DFT results

crystal & symmetry & case & theory & remark & result & experimental value \\
\hline
X2-YSO & #15 & - & DFT-LDA & of the electrons alone, at long wavelengths & refraction index 1.90; optical birefringence 0.0323 & refractive index 1.8 (monoclinic C, single crystal) \\
cubic BAs & F-43m & - & DFT (PBE) & - & length of lattice vector a 4.806 Å & a = 4.777 Å (cubic, 298 K) \\
eta-TiNi3 & P63/mmc & - & RPBE & - & ΔE$_{f}$ -0.47 eV/atom & formation enthalpy -139.3 kJ/mol (hexagonal, 298 K) \\
1T-zirconium diselenide & - & - & r²SCANh & - & calculated band-gap energy 1.26 eV & band gap 1.18 eV \\
α-quartz-type gallium orthoarsenate & - & - & rVV10 & - & isotropic modulus of rigidity 19.9 GPa; tensile modulus (isotropic) 50.7 GPa; orientation-averaged Poisson's ratio 0.277; C$_{11}$ 53.3 GPa; C$_{12}$ 23.8 GPa; C$_{13}$ 25.5 GPa & C11 59.32 GPa (single crystal, Brillouin spectroscopy), C12 21.1 GPa (single crystal, Brillouin spectroscopy) \\
Pd$_{2}$Ga & #62 & - & DFT (PBE) & - & mean atomic volume 15.0 Å³/atom & volume 14.54 Å³/atom (diffraction) \\
chalcopyrite copper indium sulfide & - & - & revPBE+D3 & - & length of lattice vector a 5.481 Å; unit-cell parameter c 11.048 Å & a = 5.517, c = 11.05 Å (tetragonal) \\
beta-Ga2O3 & C2/m & - & DFT (PBEsol) & - & electronic dielectric constant 4.18 & electronic permittivity 3.6 (β) \\
tetragonal RDP & - & - & rVV10 & - & calculated band-gap energy 5.18 eV & - \\
FeGa$_{3}$ (iron trigallide) & #136 & - & revTPSS & - & length of lattice vector a 6.178 Å; unit-cell parameter c 6.420 Å & a = 6.263, c = 6.555 Å (tetragonal FeGa3 type, powder, X-ray diffraction) \\
C16 Zr2Ni & I4/mcm & - & rVV10 & - & mean atomic volume 18.8 Å³/atom & volume 18.47 Å³/atom (diffraction) \\
RbClO$_{3}$ (rubidium chlorate) & #160 & - & HSE06+D3 & - & calculated band-gap energy 7.01 eV & - \\
Er & P63/mmc & - & optB88-vdW & 4f moments left out & spin magnetic moment μ$_{S}$ on the erbium atom 0.00 μB & ordered moment 9 μB (hcp, for Er, neutron diffraction) \\
KAl3(SO4)2(OH)6 & R-3m & - & optB88-vdW & - & C$_{33}$ 76.9 GPa; C$_{44}$ 47.8 GPa; C$_{66}$ 69.6 GPa & - \\
Sc$_{2}$Al & #194 & - & PET-OMATPES (a learned potential that was trained on r²SCAN), at its own relaxed structure and not DFT's & - & ΔE$_{f}$ -0.38 eV/atom & - \\
YbTe & Fm-3m & - & MS2 & - & B$_{0}$ 44 GPa & bulk modulus 46 GPa (298 K) \\
Na$_{2}$SO$_{3}$ (sodium sulphite) & #147 & - & LAK & - & mean atomic volume 12.7 Å³/atom & volume 13.10 Å³/atom (diffraction) \\
Magnéli phase W$_{10}$O$_{29}$ & - & - & r²SCAN+U & - & mean atomic volume 13.8 Å³/atom & volume 13.67 Å³/atom (diffraction) \\
pyrope (Mg$_{3}$Al$_{2}$Si$_{3}$O$_{12}$) & - & with r2SCAN cell and atomic positions & r²SCAN0 & - & calculated band-gap energy 8.33 eV & band gap 8.7 eV (pyrope, 300 K, normal-incidence specular reflectance) \\
CoSb$_{2}$O$_{6}$ (cobalt antimonate) & #136 & - & BEEF-vdW & - & length of lattice vector a 4.743 Å; unit-cell parameter c 9.500 Å & a = 4.654, c = 9.28 Å (trirutile) \\
Cs$_{2}$HgCl$_{4}$ (cesium tetrachloromercurate) & #62 & - & vdW-DF3-opt2 & - & length of lattice vector a 9.862 Å; b 7.435 Å; unit-cell parameter c 13.115 Å & a = 9.773, b = 7.528, c = 13.373 Å (diffraction, on the paper's own axes) \\
Rh$_{2}$O$_{3}$ (rhodium sesquioxide) & #167 & - & BEEF-vdW & - & ΔE$_{f}$ -0.66 eV/atom & Rh2O3 (phase not stated): formation enthalpy -91.5 kcal/mol (298 K) \\
BaMn$_{2}$As$_{2}$ (barium manganese arsenide) & #139 & - & r²SCAN+rVV10 & - & length of lattice vector a 4.138 Å; unit-cell parameter c 13.383 Å & a = 4.169, c = 13.473 Å (tetragonal ThCr2Si2-type, single crystal, 293 K, single-crystal x-ray diffraction) \\
RbBiGeS$_{4}$ & #14 & - & revPBE+D3 & - & ΔE$_{f}$ -0.72 eV/atom & - \\
GdRh2 & Fd-3m & - & r²SCAN+D3 & - & ΔE$_{f}$ -0.75 eV/atom & formation enthalpy -196.2 kJ/mol (powder, direct synthesis calorimetry) \\
BaB$_{6}$ (barium hexaboride) & #221 & - & DFT (PBEsol) & - & ΔE$_{f}$ -0.44 eV/atom & formation enthalpy -79.6 kcal/mol (298 K) \\
scheelite-type gadolinium lithium fluoride & - & - & r2SCAN meta-GGA & - & length of lattice vector a 5.206 Å; unit-cell parameter c 10.952 Å & - \\
Re$_{2}$P & #62 & - & r2SCAN meta-GGA & - & mean atomic volume 13.6 Å³/atom & volume 13.62 Å³/atom (diffraction) \\
Pb$_{2}$NbO$_{2}$(SeO$_{3}$)$_{2}$Cl & #4 & - & DFT (PBEsol) & - & ΔE$_{f}$ -1.48 eV/atom & - \\
IrSn$_{2}$ & #225 & - & vdW-DF2 & - & length of lattice vector a 6.670 Å & a = 6.338 Å (fluorite type) \\
K$_{2}$Cd(CN)$_{4}$ (potassium tetracyanocadmate) & #227 & - & LAK & - & B$_{0}$ 22 GPa & - \\
geikielite (MgTiO3) & R-3 & - & revPBE+D3 & - & ΔE$_{f}$ -2.93 eV/atom & formation enthalpy -3.26 eV/atom (298 K, Kubaschewski's thermochemical tables) \\